Calculated properties

HfGeO₄ [#119] was studied in PBE (remark: without LO-TO splitting), where its highest Γ-point phonon frequency equals 714 cm⁻¹.

CaHf2O5 [Cmcm] (-1.5% biaxial strain in the (001) plane) was studied in r2SCAN, where its a equals 3.883 Å, its b-axis length equals 10.54 Å, its c-axis length equals 11.05 Å, its density equals 7.006 g/cm^3, its avg. NN distance rNN equals 2.031 Å and its distance from hafnium to the closest atom in its first coordination shell equals 1.955 Å.

Within PET-OMat-S (machine-learned potential), VHfCN [R3m] (-1% uniaxial strain along [1-100]) is found to have an E(ε) − E(0) of 1.187 meV/atom and a uniaxial stress (tension positive) of -3.666 GPa.

Within PBE, TiHfCN [#160] is found to have a density of states within about 0.2 eV of the Fermi energy of 0.296 states/eV per atom and a mean Fermi speed of 6.661 10⁵ m/s.

Within GLLB-SC, SnGeSi₄ [#20] is found to have a harmonic mean of the directional hole effective masses of 0.179 mₑ.

Within PBEsol, ordered Mg₀.₂₅Zn₀.₇₅O [#25] (-3% biaxial strain parallel to (001), zero out-of-plane strain) (remark: doubtful) is found to have a direction-averaged optical dielectric constant of 4.335 and an isotropically averaged refractive index n(λ → ∞) of 2.082.

Within PBE, barium cadmium bismuth fluoride (BaCdBiF) [#129] (uniaxially strained by +1% along [001]) is found to have a cell volume per atom of 27.8 Å^3/atom.

κ-Fe3AlC [Pm-3m] was studied in r2SCAN (remark: doubtful), where its polycrystalline shear modulus in the Voigt-Reuss-Hill approximation equals 89.66 GPa, its polycrystalline Young's modulus (Hill) equals 229.8 GPa, its elastic stiffness constant C11 equals 355.0 GPa, its elastic stiffness constant C12 equals 85.48 GPa, its elastic stiffness constant C44 equals 67.87 GPa and its polycrystalline Poisson's ratio ν (Hill average) equals 0.282.

Within rev-vdW-DF2, Mo4Se3Te5 [Pm] (at 2 GPa) is found to have a cell volume per atom of 22.8 Å^3/atom.

Measurements on unstrained ZnS (β, F-43m) find a band gap of 3.6 eV (0 K). Within GW (G₀W₀@PBE), zinc-blende ZnS [#216] (uniaxially strained by +1% along [111]) is found to have a calculated energy gap of 3.29 eV.

Within r2SCAN, B2 ScRu [Pm-3m] is found to have a density of states within about 0.2 eV of the Fermi energy of 0.791 states/eV per atom and a mean Fermi speed of 5.914 10⁵ m/s.

Within r2SCAN, Sc2TaNbO8 [P2] (+2.25% shear strain between [010] and [100]) (remark: doubtful) is found to have a harmonic mean of the directional hole effective masses of 2.740 mₑ.

Experimentally, KI (Fm-3m) has a volume of 44.09 Å³/atom (diffraction). KI [Pm-3m] was studied in r2SCAN, where its cell volume per atom equals 39.6 Å^3/atom.

Within PBEsol, Ga₂B₃P₅ [#44] is found to have a ΔHf of -0.25 eV per atom.

Within PBEsol, delta-AuSn is found to have an in-plane ρλ product of 10.34 10⁻¹⁶ Ω m² and a ρλ product along [001] of 11.99 10⁻¹⁶ Ω m².

Measurements on Li2ZrF6 (P-31m) find a = 4.97, c = 4.66 Å. Li2ZrF6 [P-31m] was studied in PBE, where its a equals 5.045 Å, its c-axis length equals 4.698 Å, its density equals 3.514 g/cm^3 and its avg. NN distance rNN equals 2.041 Å.